{"compound": "TaTiGe₂", "space_group": "Immm, No. 71", "method": "SCAN", "density of states within about 0.4 eV of the Fermi level [states/eV per atom]": 0.437}
{"compound": "Mg₃Ru₂", "space_group": "P4₁32, No. 213", "method": "PBE", "density of states within about 0.4 eV of the Fermi level [states/eV per atom]": 0.527}
{"compound": "tetragonal perovskite SRO", "space_group": "I4/mcm, No. 140", "method": "LAK", "density of states within about 0.4 eV of the Fermi level [states/eV per atom]": 0.286, "spin polarisation near the Fermi level [%]": -86.03, "largest spin moment on one atom [μB]": 1.401, "measured": "SrRuO3 (Pnma): ordered moment 1.4 μB (for Ru, neutron powder diffraction)"}
{"compound": "NbW₂MoSi₈", "space_group": "Cmmm, No. 65", "method": "SCAN", "remark": "doubtful: the average over energy may be far from the value at the Fermi level itself, and can even change the other way", "density of states within about 0.4 eV of the Fermi level [states/eV per atom]": 0.224}
{"compound": "Hf₆CN₅", "space_group": "C2/m, No. 12", "system": "uniaxial ε_[100] = +1.6%, ε⊥ = 0", "method": "PBE", "density of states within about 0.4 eV of the Fermi level [states/eV per atom]": 0.268, "energy relative to the unstrained cell [meV/atom]": 4.762, "uniaxial stress, positive in tension [GPa]": 7.965}
{"compound": "WCr₃O₈", "space_group": "Pm, No. 6", "system": "(001) plane strained biaxially by -1%", "method": "PBE", "density of states within about 0.4 eV of the Fermi level [states/eV per atom]": 0.327, "spin polarisation near the Fermi level [%]": 78.13, "largest spin moment on one atom [μB]": 2.119, "energy relative to the unstrained cell [meV/atom]": 1.423, "mean in-plane stress, positive in tension [GPa]": -2.131}
{"compound": "W3TaS2Se6", "space_group": "Pm", "method": "r²SCAN", "density of states within about 0.4 eV of the Fermi level [states/eV per atom]": 0.224}
{"compound": "Ti₃Ta₂NbC₆", "space_group": "P3m1, No. 156", "system": "(0001) plane strained biaxially by +1.6%", "method": "PBEsol", "density of states within about 0.4 eV of the Fermi level [states/eV per atom]": 0.295, "energy relative to the unstrained cell [meV/atom]": 10.08, "mean in-plane stress, positive in tension [GPa]": 9.250}
{"compound": "Li₁₃Sn₅", "space_group": "P3̄m1, No. 164", "system": "pressure: 9 GPa", "method": "PBEsol", "density of states within about 0.4 eV of the Fermi level [states/eV per atom]": 0.164}
{"compound": "Ti3Fe6Sn2C", "space_group": "P-3m1", "method": "PBE", "density of states within about 0.4 eV of the Fermi level [states/eV per atom]": 0.553}
{"compound": "NbSeTe", "space_group": "P3m1", "method": "LDA", "remark": "doubtful", "density of states within about 0.4 eV of the Fermi level [states/eV per atom]": 0.807}
{"compound": "PbHf₃Se₈", "space_group": "Cmmm, No. 65", "system": "under uniaxial strain of +1.5% in the [010] direction", "method": "RPBE", "density of states within about 0.4 eV of the Fermi level [states/eV per atom]": 0.435}
{"compound": "Zr₃CN₂", "space_group": "C2/m, No. 12", "system": "shear strain of +1.8% between the [001] and [010] directions", "method": "WC", "density of states within about 0.4 eV of the Fermi level [states/eV per atom]": 0.288}
{"compound": "TiPt₃SSe₇", "space_group": "Pm, No. 6", "method": "optB88-vdW", "remark": "doubtful", "density of states within about 0.4 eV of the Fermi level [states/eV per atom]": 0.236}
{"compound": "HfZr₃N₄", "space_group": "P3̄m1, No. 164", "system": "pressure: 8 GPa", "method": "PBEsol", "density of states within about 0.4 eV of the Fermi level [states/eV per atom]": 0.251}
{"compound": "MoReS₃Se", "space_group": "P3m1, No. 156", "method": "PBE", "density of states within about 0.4 eV of the Fermi level [states/eV per atom]": 0.456, "spin polarisation near the Fermi level [%]": 11.01, "largest spin moment on one atom [μB]": 0.453}
{"compound": "GaVC2", "space_group": "P3m1", "system": "+1% biaxial strain in the (0001) plane", "method": "PBE", "remark": "doubtful: the average over energy may be far from the value at the Fermi level itself, and can even change the other way", "density of states within about 0.4 eV of the Fermi level [states/eV per atom]": 0.364}
{"compound": "PdSe2", "space_group": "Pa-3", "method": "r²SCAN", "density of states within about 0.4 eV of the Fermi level [states/eV per atom]": 0.546}
{"compound": "lanthanum sesquicarbide", "space_group": "I4̄3d, No. 220", "method": "r²SCAN", "density of states within about 0.4 eV of the Fermi level [states/eV per atom]": 0.609}
{"compound": "tetragonal pentatantalum trisilicide", "system": "biaxially strained by +1% in the (110) plane, cell otherwise fixed", "method": "PBEsol", "density of states within about 0.4 eV of the Fermi level [states/eV per atom]": 0.373, "energy relative to the unstrained cell [meV/atom]": 4.874, "mean in-plane stress, positive in tension [GPa]": 5.110}
{"compound": "ReGa₃", "space_group": "P4₂/mnm, No. 136", "method": "PBEsol", "density of states within about 0.4 eV of the Fermi level [states/eV per atom]": 0.500}
{"compound": "NbPt₃S₆Se₂", "space_group": "P2/m, No. 10", "system": "biaxially strained by -3% in the (100) plane, cell otherwise fixed", "method": "PBE+D3(BJ)", "remark": "doubtful", "density of states within about 0.4 eV of the Fermi level [states/eV per atom]": 0.355, "energy relative to the unstrained cell [meV/atom]": 18.56}
{"compound": "Nb₅P₆", "space_group": "P6₃/mcm, No. 193", "method": "PBEsol", "density of states within about 0.4 eV of the Fermi level [states/eV per atom]": 0.442}
{"compound": "CoCuTe₄", "space_group": "P2₁/c, No. 14", "method": "PBEsol", "density of states within about 0.4 eV of the Fermi level [states/eV per atom]": 0.422}
{"compound": "SnTiSe₃Te", "space_group": "P2₁/m, No. 11", "method": "r²SCAN+rVV10", "density of states within about 0.4 eV of the Fermi level [states/eV per atom]": 0.336}
{"compound": "NbWO5", "space_group": "Pmmm", "method": "PBE", "density of states within about 0.4 eV of the Fermi level [states/eV per atom]": 0.295}
{"compound": "RuPtNi2Al8", "space_group": "C2", "method": "PBE", "density of states within about 0.4 eV of the Fermi level [states/eV per atom]": 0.453}
{"compound": "4H(b)-tantalum diselenide", "method": "PBEsol", "density of states within about 0.4 eV of the Fermi level [states/eV per atom]": 0.533}
{"compound": "LiMn₂S₄", "space_group": "Fd3̄m, No. 227", "method": "PBE", "remark": "doubtful", "density of states within about 0.4 eV of the Fermi level [states/eV per atom]": 0.474, "spin polarisation near the Fermi level [%]": -75.25}
{"compound": "Ta₂AsP", "space_group": "P6̄m2, No. 187", "system": "25% unlike-species pairs, P6̄m2 ordering", "method": "PBE", "density of states within about 0.4 eV of the Fermi level [states/eV per atom]": 0.191}
{"compound": "Pt₃NiGe₂Si₂", "space_group": "Pm, No. 6", "system": "under uniaxial strain of +1.2% in the [001] direction", "method": "revPBE", "density of states within about 0.4 eV of the Fermi level [states/eV per atom]": 0.319, "energy relative to the unstrained cell [meV/atom]": 0.923, "uniaxial stress, positive in tension [GPa]": 1.474}
{"compound": "Ti₂AlO₄", "space_group": "Fd3̄m, No. 227", "system": "pressure: 12 GPa", "method": "GFN1-xTB (tight binding)", "density of states within about 0.4 eV of the Fermi level [states/eV per atom]": 1.105}